Computed values

Ga3PBiSb (Cm)
functional: MACE-MPA-0 (machine-learned potential)
bulk modulus B0: 51 GPa

2H-SiC (P63mc), -0.75% biaxial strain in the (0001) plane
functional: DFT-LDA
remark: without LO-TO splitting
ω_max(Γ): 859 cm⁻¹
lab value: unstrained SiC (3C (zinc blende), F-43m): highest zone-centre phonon 797.5 cm⁻¹ (292 K, FTIR reflectance)